DFT results

[HSE06] ZrS3 (zirconium trisulfide) (space group P2_1/m, no. 11): calculated direct band gap = 2.06 eV; vs lab value: smallest direct gap 2.57 eV (ZrSe3 type, single crystal, E perpendicular to b, optical absorption)
[HSE06] AgHg2AlSe4 (space group I-42m, no. 121): calculated direct band gap = 0.99 eV
[HSE06] BaAlSiH (space group P3m1, no. 156): calculated direct band gap = 1.64 eV
[HSE06] NaLi2Sb (space group Fm-3m, no. 225): calculated direct band gap = 2.47 eV, calculated band-gap energy (incl. SOC) = 1.02 eV
[r2SCAN] Tl6TeO12 (space group R-3, no. 148): calculated direct band gap = 0.07 eV
[HSE06] Sr3Al2O6 (tristrontium aluminate) (space group I4/mmm, no. 139): calculated direct band gap = 3.87 eV, calculated band-gap energy (incl. SOC) = 3.65 eV; vs lab value: Sr3Al2O6 (Pa-3): band gap 6.3 eV
[HSE06] ordered Hf0.75Zr0.25O2 (space group I-42m, no. 121): calculated direct band gap = 6.16 eV
[HSE06] CaBe2As2 (space group P-3m1, no. 164): calculated direct band gap = 2.10 eV
[r2SCAN+U] orthorhombic holmium orthoferrite (remark: 4f levels left out): calculated direct band gap = 2.70 eV; vs lab value: optical gap 2.07 eV (taking the gap as direct, at room temperature, from a Tauc plot of absorbance, on a polycrystal)
[HSE06] NaAl(PO4)F (space group C2/c, no. 15): calculated direct band gap = 7.75 eV
[HSE06] ordered CdTe0.8S0.2 (space group P3m1, no. 156): calculated direct band gap = 1.04 eV
[HSE06] ordered Ba0.75Sr0.25I2 (space group Pm, no. 6): calculated direct band gap = 4.27 eV
[HSE06] MgNb4O10 (space group P1, no. 1): calculated direct band gap = 1.32 eV
[HSE06] MgZr2O5 (space group Cmcm, no. 63): calculated direct band gap = 6.17 eV
[HSE06] perovskite manganese metagermanate: calculated direct band gap = 3.04 eV
[HSE06] Magnéli phase trivanadium pentoxide (space group P2/c, no. 13): calculated direct band gap = 2.03 eV, mass per unit volume = 4.73 g/cm3, E_hull (compound itself excluded from the hull) = -11 meV/atom; vs lab value: optical gap 0.62 eV (semiconducting low-temperature phase, single crystal, 296 K, direct-transition plot, approximate, reflectance), density 4.73 g/cm³